{"formula": "AgHg5O6", "sg": "P-1", "xc": "r²SCAN+rVV10 shifted to the HSE06 gap", "refractive index n (λ → ∞)": 2.57, "electronic contribution to the dielectric constant": 6.63, "refractive index at 589 nm": 2.76, "birefringence in the long-wavelength limit": 0.320, "birefringence at a wavelength of 589 nm": 0.452, "direct absorption edge (α = 1 μm⁻¹) [eV]": 1.66}
{"formula": "CoSO4 (cobalt sulphate)", "sg": "P3121", "xc": "r²SCAN+U shifted to the HSE06 gap", "refractive index n (λ → ∞)": 1.63, "electronic contribution to the dielectric constant": 2.65, "refractive index at 589 nm": 1.64, "birefringence in the long-wavelength limit": 0.019, "birefringence at a wavelength of 589 nm": 0.020, "V-number": 56}
{"formula": "CeNaKCl6", "sg": "P-31c", "xc": "r²SCAN+rVV10 shifted to the HSE06 gap", "refractive index n (λ → ∞)": 1.71, "electronic contribution to the dielectric constant": 2.94, "refractive index at 589 nm": 1.77, "birefringence in the long-wavelength limit": 0.013, "birefringence at a wavelength of 589 nm": 0.015, "V-number": 14}
{"formula": "LiAg5Cl6", "sg": "C2/m", "xc": "r²SCAN shifted to the HSE06 gap", "refractive index n (λ → ∞)": 2.01, "electronic contribution to the dielectric constant": 4.03, "refractive index at 589 nm": 2.06, "birefringence in the long-wavelength limit": 0.006, "birefringence at a wavelength of 589 nm": 0.006, "V-number": 27}
{"formula": "VNdO3", "sg": "P-1", "xc": "r²SCAN+U shifted to the HSE06 gap", "refractive index n (λ → ∞)": 2.21, "electronic contribution to the dielectric constant": 4.89, "refractive index at 589 nm": 2.32, "birefringence in the long-wavelength limit": 0.219, "birefringence at a wavelength of 589 nm": 0.364, "V-number": 9.5}
{"formula": "Cs3Pt2O4", "sg": "Cmcm", "xc": "r²SCAN shifted to the HSE06 gap", "refractive index n (λ → ∞)": 2.60, "electronic contribution to the dielectric constant": 6.77, "refractive index at 589 nm": 1.44, "birefringence in the long-wavelength limit": 1.401, "birefringence at a wavelength of 589 nm": 2.164, "direct absorption edge (α = 1 μm⁻¹) [eV]": 1.12}
{"formula": "HgCaNa2Sb2", "sg": "Pmc21", "xc": "r²SCAN+rVV10 shifted to the HSE06 gap", "refractive index n (λ → ∞)": 3.61, "electronic contribution to the dielectric constant": 13.0, "refractive index at 589 nm": 4.33, "birefringence in the long-wavelength limit": 0.304, "birefringence at a wavelength of 589 nm": 0.607, "direct absorption edge (α = 1 μm⁻¹) [eV]": 0.61}
{"formula": "MoCs2Se4", "sg": "Pnma", "xc": "r²SCAN+rVV10 shifted to the HSE06 gap", "refractive index n (λ → ∞)": 2.45, "electronic contribution to the dielectric constant": 6.01, "refractive index at 589 nm": 3.34, "birefringence in the long-wavelength limit": 0.044, "birefringence at a wavelength of 589 nm": 0.184, "direct absorption edge (α = 1 μm⁻¹) [eV]": 1.99}
{"formula": "PaLiCS", "sg": "R-3m", "xc": "r²SCAN shifted to the HSE06 gap", "refractive index n (λ → ∞)": 3.13, "electronic contribution to the dielectric constant": 9.79, "refractive index at 589 nm": 3.60, "birefringence in the long-wavelength limit": 0.194, "birefringence at a wavelength of 589 nm": 0.420, "direct absorption edge (α = 1 μm⁻¹) [eV]": 1.71}
{"formula": "NiSeO4", "sg": "C2/c", "xc": "r²SCAN+U shifted to the HSE06 gap", "refractive index n (λ → ∞)": 1.76, "electronic contribution to the dielectric constant": 3.12, "refractive index at 589 nm": 1.79, "birefringence in the long-wavelength limit": 0.114, "birefringence at a wavelength of 589 nm": 0.119, "V-number": 36}
{"formula": "NpPdLi2O6", "sg": "R3", "xc": "r²SCAN shifted to the HSE06 gap", "refractive index n (λ → ∞)": 2.54, "electronic contribution to the dielectric constant": 6.46, "refractive index at 589 nm": 2.72, "birefringence in the long-wavelength limit": 0.037, "birefringence at a wavelength of 589 nm": 0.032, "direct absorption edge (α = 1 μm⁻¹) [eV]": 3.03}
{"formula": "In2CaBaCl6", "sg": "R3", "xc": "r²SCAN+rVV10 shifted to the HSE06 gap", "refractive index n (λ → ∞)": 1.90, "electronic contribution to the dielectric constant": 3.62, "refractive index at 589 nm": 1.97, "birefringence in the long-wavelength limit": 0.007, "birefringence at a wavelength of 589 nm": 0.018, "V-number": 18}
{"formula": "WSc2H6", "sg": "Fm-3m", "xc": "r²SCAN shifted to the HSE06 gap", "refractive index n (λ → ∞)": 3.22, "electronic contribution to the dielectric constant": 10.4, "refractive index at 589 nm": 3.64, "direct absorption edge (α = 1 μm⁻¹) [eV]": 1.58, "theoretical offset of the absorption onset above the band gap [eV]": 0.06, "direct absorption edge (α = 10 μm⁻¹) [eV]": 1.76}
{"formula": "C16H11N2OP", "sg": "P-1", "xc": "r²SCAN+rVV10 shifted to the HSE06 gap", "refractive index n (λ → ∞)": 1.86, "electronic contribution to the dielectric constant": 3.44, "refractive index at 589 nm": 1.92, "birefringence in the long-wavelength limit": 0.329, "birefringence at a wavelength of 589 nm": 0.375, "V-number": 19}
{"formula": "AgPO3 (silver metaphosphate)", "sg": "P21/c", "xc": "r²SCAN shifted to the HSE06 gap", "refractive index n (λ → ∞)": 1.74, "electronic contribution to the dielectric constant": 3.04, "refractive index at 589 nm": 1.76, "birefringence in the long-wavelength limit": 0.055, "birefringence at a wavelength of 589 nm": 0.059, "V-number": 50}
{"formula": "K2HBO2", "sg": "Cmc21", "xc": "r²SCAN shifted to the HSE06 gap", "refractive index n (λ → ∞)": 1.57, "electronic contribution to the dielectric constant": 2.48, "refractive index at 589 nm": 1.59, "birefringence in the long-wavelength limit": 0.052, "birefringence at a wavelength of 589 nm": 0.054, "V-number": 46}
{"formula": "Pb2SrO2Te", "sg": "P21/m", "xc": "r²SCAN+rVV10 shifted to the HSE06 gap", "refractive index n (λ → ∞)": 2.77, "electronic contribution to the dielectric constant": 7.69, "refractive index at 589 nm": 3.32, "birefringence in the long-wavelength limit": 0.371, "birefringence at a wavelength of 589 nm": 0.900, "direct absorption edge (α = 1 μm⁻¹) [eV]": 2.25}
{"formula": "Pa3UN7", "sg": "Cmcm", "xc": "r²SCAN shifted to the HSE06 gap", "refractive index n (λ → ∞)": 3.03, "electronic contribution to the dielectric constant": 9.18, "refractive index at 589 nm": 3.31, "birefringence in the long-wavelength limit": 0.014, "birefringence at a wavelength of 589 nm": 0.018, "direct absorption edge (α = 1 μm⁻¹) [eV]": 2.73}
{"formula": "NpTlLiCl5", "sg": "C2/c", "xc": "r²SCAN+rVV10 shifted to the HSE06 gap", "refractive index n (λ → ∞)": 1.74, "electronic contribution to the dielectric constant": 3.04, "refractive index at 589 nm": 1.77, "birefringence in the long-wavelength limit": 0.061, "birefringence at a wavelength of 589 nm": 0.067, "V-number": 37}
{"formula": "NiB2S4O16", "sg": "C2/c", "xc": "r²SCAN+U shifted to the HSE06 gap", "refractive index n (λ → ∞)": 1.60, "electronic contribution to the dielectric constant": 2.57, "refractive index at 589 nm": 1.61, "birefringence in the long-wavelength limit": 0.025, "birefringence at a wavelength of 589 nm": 0.026, "V-number": 81}
{"formula": "CuAlCOCl4", "sg": "P-1", "xc": "r²SCAN+rVV10 shifted to the HSE06 gap", "refractive index n (λ → ∞)": 1.68, "electronic contribution to the dielectric constant": 2.81, "refractive index at 589 nm": 1.70, "birefringence in the long-wavelength limit": 0.113, "birefringence at a wavelength of 589 nm": 0.123, "V-number": 40}
{"formula": "AlO(OH) (aluminum oxide hydroxide)", "sg": "Cmc21", "xc": "r²SCAN+rVV10 shifted to the HSE06 gap", "refractive index n (λ → ∞)": 1.62, "electronic contribution to the dielectric constant": 2.64, "refractive index at 589 nm": 1.63, "birefringence in the long-wavelength limit": 0.024, "birefringence at a wavelength of 589 nm": 0.024, "V-number": 95, "experiment": "refractive index = 1.661 (at 589 nm, greatest principal value, optical mineralogy); AlO(OH) (diaspore, Pnma): size of the birefringence = 0.048 (at 589 nm, gamma minus alpha)"}
{"formula": "C12H9Cl4N2O2", "sg": "P-1", "xc": "r²SCAN+rVV10 shifted to the HSE06 gap", "refractive index n (λ → ∞)": 2.13, "electronic contribution to the dielectric constant": 4.54, "refractive index at 589 nm": 1.93, "birefringence in the long-wavelength limit": 0.658, "birefringence at a wavelength of 589 nm": 0.981, "direct absorption edge (α = 1 μm⁻¹) [eV]": 1.27}
{"formula": "HgTl2I2F2", "sg": "C2/m", "xc": "r²SCAN+rVV10 shifted to the HSE06 gap", "refractive index n (λ → ∞)": 2.27, "electronic contribution to the dielectric constant": 5.17, "refractive index at 589 nm": 2.42, "birefringence in the long-wavelength limit": 0.214, "birefringence at a wavelength of 589 nm": 0.285, "direct absorption edge (α = 1 μm⁻¹) [eV]": 2.93}